| crystal | space group | system | experiment | method | remark | result |
|---|---|---|---|---|---|---|
| La3Ti2AlO9 | P4/mmm | - | - | MACE-MPA-0 (machine-learned potential) | without LO-TO splitting | highest phonon wavenumber at q = 0 (without LO–TO splitting) 660 cm⁻¹ |
| MoSe4Te4W3 | Cm | +1.6% biaxial strain in the (100) plane, other dimensions held | - | HSE06@PBE | - | computed electronic band gap 1.02 eV |
| ScZnGe | P-62m | - | - | PBEsol | - | ΔE_f -0.57 eV atom⁻¹ |
| HfSeTe | - | freestanding sheet, +4.8% biaxial strain in its plane | - | LDA | - | strain energy per atom 38.25 meV/atom; mean in-plane stress (σ_xx + σ_yy)/2 (negative in compression) 2.726 N/m |
| C3Si3Sn2 | Cm | +2.25% uniaxial strain along [001] | - | LDA | - | density of electronic states g(E) within roughly 0.2 eV on either side of the Fermi level 0.160 states/eV per atom; strain energy per atom 4.824 meV/atom; uniaxial stress (tension positive) 4.174 GPa |
| Ga2SeS | P3m1 | +1% uniaxial strain along [1-100] | - | PBE+D3(BJ) | - | conduction-band effective mass 0.17 m0 |
| GePb2Si | C2/m | - | - | r2SCAN | - | average distance from the Pb site to its 4 nearest neighbors 2.916 Å |
| S | P3121 | - | S (Fddd): bulk modulus 7.8 GPa (298 K) | PBE+D3 | - | bulk modulus B_0 14 GPa |
| MoN | P6_3/mmc | +2% biaxial strain in the (0001) plane | - | MACE-MPA-0 (machine-learned potential) | without LO-TO splitting | highest phonon wavenumber at q = 0 (without LO–TO splitting) 603 cm⁻¹ |
| HfO6Sr2Ti | Amm2 | started as Cm | - | SevenNet-0 (machine-learned potential) | - | V/N 13.5 Å³ per atom |
| Nb3P4Ta | R-3m | - | - | PBE | - | density of electronic states g(E) within roughly 0.2 eV on either side of the Fermi level 0.746 states/eV per atom |
| zinc-blende GeSi | F-43m | - | Si0.5Ge0.5 (diamond-type random alloy, Fd-3m): highest zone-centre phonon 490 cm⁻¹ (film, 300 K, Raman scattering) | LDA | without LO-TO splitting | highest phonon wavenumber at q = 0 (without LO–TO splitting) 416 cm⁻¹ |
| Ba2O6SnTi | P4/mmm | -1.5% biaxial strain in the (001) plane | - | HSE06 | - | computed electronic band gap 3.34 eV |
| rock-salt MgS | - | at 2.5 GPa | MgS (Fm-3m) at ambient pressure: highest zone-centre phonon 240 cm⁻¹ (infrared spectroscopy) | PBE | without LO-TO splitting | highest phonon wavenumber at q = 0 (without LO–TO splitting) 248 cm⁻¹ |
| HfO5W | Amm2 | - | - | PW91 | doubtful: it includes the strain energy of another functional's geometry | ΔE_f -2.76 eV atom⁻¹ |
| Co2Ni2Pt | R3m | +1.2% biaxial strain in the (0001) plane | - | PBEsol | - | net magnetization 0.99 μB per atom |
| BaCaO6Ti2 | P4/mmm | -0.8% uniaxial strain along [110] | - | r2SCAN | doubtful | hole effective mass (harmonic mean over directions) 1.229 m0 |
| L11 CuNi | - | +3% uniaxial strain along [0001] | - | MEAM (force field) | - | V/N 11.5 Å³ per atom |
| Ga2PSb | P-4m2 | +2% biaxial strain in the (001) plane | - | PET-OMAD-S (machine-learned potential) | - | strain energy per atom 5.774 meV/atom; average in-plane stress (tensile positive) 1.805 GPa |
| PtMnSi | F-43m | - | - | SevenNet-l3i5 (machine-learned potential) | - | ΔE_f -0.33 eV atom⁻¹ |
| Ge2SnV | P-4m2 | on the lattice of SnSiGe2 | - | PW91 | - | density of electronic states g(E) within roughly 0.2 eV on either side of the Fermi level 0.705 states/eV per atom; average Fermi velocity 2.335 10⁵ m/s; spin polarization near the Fermi level 80.62 %; largest local spin magnetic moment μ_spin 1.335 Bohr magnetons |
| BiGa4P3 | Amm2 | - | - | PBE | - | V/N 23.7 Å³ per atom |
| HfMo2NbW2 | Imm2 | - | - | LDA | - | density of electronic states g(E) within roughly 0.2 eV on either side of the Fermi level 0.582 states/eV per atom |
| C2SiW | Pmn2_1 | - | - | WC | - | computed electronic band gap 0.00 eV |